## rhombohedral ordered Cd₀.₈Zn₀.₂S (R3m, #160), sulfur self-interstitial, optimal growth conditions for forming the defect
r²SCAN with HSE06 band edges results
E_form at the VBM (q = +2): 0.35 eV
E_form at the VBM (q = +1): 0.45 eV
E_form at the VBM (q = 0): 1.04 eV
E_form at the VBM (q = -1): 3.84 eV
E_form at the VBM (q = -2): 5.75 eV

## ferroelectric orthorhombic HfO₂, strontium–vacancy defect pair (Sr_Hf–V_O)
hybrid DFT (HSE06) results
metastable transition level ε(+1/0) measured from the VBM: 0.67 eV
metastable transition level ε(+1/0) measured down from the CBM: 5.42 eV
metastable transition level ε(-2/-3) measured from the VBM: 5.67 eV
metastable transition level ε(-2/-3) measured down from the CBM: 0.41 eV
metastable transition level ε(-3/-4) measured from the VBM: 5.47 eV
metastable transition level ε(-3/-4) measured down from the CBM: 0.62 eV

## monoclinic Cu₂GeS₃, nitrogen substituting for sulfur, 4a site, fractional coordinates 0.38, 0.08, 0.13, growth limit where the defect forms most readily
r²SCAN with HSE06 band edges results
E_form at the VBM (q = 0): 2.42 eV
E_form at the VBM (q = -1): 2.48 eV

## rhombohedral PrCsS₂ (R3̄m, #166), magnesium substituting for praseodymium
r²SCAN+rVV10 with HSE06 band edges results
remark: further charges may be stable; 4f levels left out
transition level ε(+3/+1) measured from the VBM: 0.62 eV
transition level ε(+3/+1) measured down from the CBM: 2.39 eV
transition level ε(+1/-1) measured from the VBM: 0.83 eV
transition level ε(+1/-1) measured down from the CBM: 2.18 eV

## (1 1 1̄)-oriented monoclinic Zn₂Cd₂Te₃Se surface (C2, #5), CdTe termination above ZnTe, from the bulk band edges
r²SCAN+rVV10 results
valence band maximum below the vacuum level: 5.54 eV

## cubic RuHoBa₂O₆ (Fm3̄m, #225), neutral barium vacancy, Ba-rich growth conditions
DFT (r2SCAN) results
E_form: 8.23 eV

## half-Heusler PtTbSb, antimony vacancy, optimal growth conditions for forming the defect
r²SCAN with HSE06 band edges results
remark: further charges may be stable
defect formation energy at mid-gap: 2.97 eV

## (0001)-oriented tetradymite-type Bi₂TeSe₂ surface, Se termination above Bi
r²SCAN+rVV10 results
surface energy σ: 0.15 J/m²

## monoclinic Y₃ONS₂ (C2/m, #12), europium substituting for yttrium, 4i site at (0.2, 0, 0.67)
r²SCAN with HSE06 band edges results
0–0 transition energy for hole capture starting from charge state -1: 1.94 eV
relaxation energy E_rel (hole capture, initial charge -1): 0.43 eV
average vibrational quantum for hole capture by a center of charge -1: 46 meV
lower bound on the HR factor for hole capture at charge -1: 9.3
classical NMP hole-capture barrier (initial charge state -1): 1.34 eV
emission maximum assuming radiative hole capture by a center of charge -1: 1.51 eV

## (0 0 1)-oriented tetragonal ordered Ge₀.₅Si₀.₅S₂ surface (I4̄, #82), half a layer of Ge termination above 2 S, from the bulk band edges
DFT (r2SCAN) results
valence band maximum below the vacuum level: 6.97 eV

## ε-V₄Ag₂O₁₁ (C2/m, #12), fluorine substituting for oxygen, 4i site at (0.18, 0, 0.02)
r²SCAN with HSE06 band edges results
remark: further charges may be stable
unpaired-spin count for q = +1: 0.00
unpaired-spin count for q = 0: 1

## monoclinic Ga₂BaGe₂O₈ (P2₁/c, #14)
DFT (r2SCAN) results
atomic volume: 15.8 Å3/atom
experimental value: volume = 15.61 Å³/atom (diffraction)